D022 tantalum trialuminide (I4/mmm), +1% uniaxial strain parallel to [110]; PBEsol; volume 15.7 Å³ per atom [measured: unstrained TaAl3 (I4/mmm): volume = 15.75 Å³/atom (293 K, diffraction)]